First-principles data

BiGaTeO6 in P312 was studied in DFT-HSE06, where its calculated lowest direct bandgap equals 3.83 eV, its calculated E_g (with SOC) equals 3.02 eV, its crystal density equals 7.24 g cm⁻³ and its formation energy with respect to competing phases equals -34 meV per atom. Experiment gives it a band gap of 3.49 eV (298 K, UV-vis diffuse reflectance).
Zr2SnO5 in C2/c was studied in DFT-HSE06, where its cell volume per atom equals 13.6 Å³ per atom.
Within DFT-r2SCAN, Ta3O in C2/m is found to have a crystal density of 15.85 g cm⁻³, a formation energy with respect to competing phases of 126 meV per atom, a cohesive energy per atom of 7.65 eV per atom and a density of states at the Fermi energy of 0.37 per eV per atom.
Within DFT-HSE06, Cs2NiO2 in I4/mmm is found to have a calculated energy gap of 4.19 eV.